* Ruddlesden-Popper strontium orthotitanate: HISS calculated widest gap in the density of states around E_F 4.343 eV, calculated HOMO-LUMO energy gap ΔE_HL 4.343 eV [experiment: band gap 3.52 eV (powder, 295 K, diffuse reflectance)]
* ordered Sc0.875Ga0.125N [C2/m]: HSE06 calculated widest gap in the density of states around E_F 1.242 eV, calculated HOMO-LUMO energy gap ΔE_HL 1.242 eV
* zinc-blende mercury selenide [F-43m], P substituting for Hg (PHg), site fraction 1/16: LDA calculated widest gap in the density of states around E_F 0.270 eV, calculated HOMO-LUMO energy gap ΔE_HL 0.000 eV [experiment: undoped HgSe (F-43m): band gap 0.0 eV (zero-gap material)]
* AuHS [Aem2], neutral S-on-Au antisite, 48-atom cell: r2SCANh (remark: doubtful) calculated widest gap in the density of states around E_F 2.255 eV, net magnetic moment of the simulation cell (spin only) 1 μ_B, maximum spin magnetic moment on a single atom 0.200 μ_B
* M-type yttrium tantalate: PBEsol+SOC calculated widest gap in the density of states around E_F 4.030 eV, calculated HOMO-LUMO energy gap ΔE_HL 4.030 eV [experiment: optical gap 5.0 eV (single crystal, absorption edge from Tauc plots of polarized transmittance)]
* Na4CoO4 [P-1], neutral Na vacancy (site 1 of 4), 36-atom cell: HSE06 (remark: not the ground state) calculated widest gap in the density of states around E_F 2.063 eV, calculated HOMO-LUMO energy gap ΔE_HL 0.000 eV, net magnetic moment of the simulation cell (spin only) 19 μ_B, maximum spin magnetic moment on a single atom 3.194 μ_B
* AcZnPO [R-3m], Lu substituting for Ac, 1 in 8: PBE0-1/3 calculated widest gap in the density of states around E_F 3.051 eV, calculated HOMO-LUMO energy gap ΔE_HL 3.051 eV
* ordered Sn0.2Ge0.4Si0.4 [P-1], Al substituting for Sn (AlSn), site fraction 1/6: HSE06 calculated widest gap in the density of states around E_F 0.603 eV, calculated HOMO-LUMO energy gap ΔE_HL 0.000 eV
* WMo3Se5Te3 [Pm], I substituting for Te (ITe) (site 2 of 3), site fraction 1/6: HSE06+D3(BJ) calculated widest gap in the density of states around E_F 0.749 eV, calculated HOMO-LUMO energy gap ΔE_HL 0.000 eV
* ScInGaN3 [C2]: PBEsol calculated widest gap in the density of states around E_F 1.948 eV, calculated HOMO-LUMO energy gap ΔE_HL 1.948 eV
* SiSn [P3m1], Pb substituting for Sn (site 1 of 4), 1 in 16: evGW@r2SCAN calculated widest gap in the density of states around E_F 0.555 eV, calculated HOMO-LUMO energy gap ΔE_HL 0.555 eV
* Sc2InN3 [P4/mmm], neutral Sc vacancy (site 2 of 3), 48-atom cell: HSE06 calculated widest gap in the density of states around E_F 1.479 eV, calculated HOMO-LUMO energy gap ΔE_HL 0.000 eV